Computed values

Sc2Ge2S5 (P-3m1, no. 164) by HSE → calculated band gap 1.4 eV
InAl3N4 (Cm), on the lattice of GaAl3N4 by SCAN → calculated band gap 3.4 eV
MoSSe, sheet by HSE06@PBE → calculated band gap 2.3 eV
WMo3Se8 (Pmm2), +0.75% biaxial strain in the (010) plane by optB88-vdW → calculated band gap 0.9 eV
InSc4N5 (I4/m, no. 87) by HSE03 → calculated band gap 1.8 eV
rhombohedral RbGeI3 (R3m) by vdW-DF-cx (remark: doubtful: the k-mesh, or the interpolation on it, may be too coarse) → calculated band gap 0.4 eV
wurtzite ZnTe, under biaxial strain of +1% in the (0001) plane, other dimensions fixed by HSE06@PBE → calculated band gap 1.8 eV; vs observed: ZnTe (P63mc): band gap = 2.3 eV (nanostructure, micro-photoluminescence of single nanowires at room temperature)
Hg3SeTe2 (Imm2, no. 44), fixed Cd3SeTe2 cell by HSEsol → calculated band gap 0.0 eV